r²SCAN gives a 2D form of ZnSiSe3 a density of states within about 0.2 eV of the Fermi level of 0.211 states/eV per atom.
rSCAN predicts that tetragonal BaTiO3 has a volume of 13.0 Å³ per atom. Experimentally, BaTiO3 (P4mm) has a volume of 12.85 Å³/atom (diffraction).
GGA-PBE gives Ba2SbVO6 [P4/mmm, #123] ((001)-layered antiferromagnetic order) a net magnetic moment of 0.00 μB per atom.
CHGNet 0.3.0 (machine-learned potential) predicts that Se [P3121, #152] (remark: doubtful: it includes the strain energy of another functional's geometry) has an energy relative to the C2/m structure of -179.4 meV/atom.